## hcp Pd (space group P63/mmc)
PBE results
cell volume per atom: 15.4 A^3/atom
experiment: Pd (Fm-3m): volume = 14.75 Å³/atom (diffraction)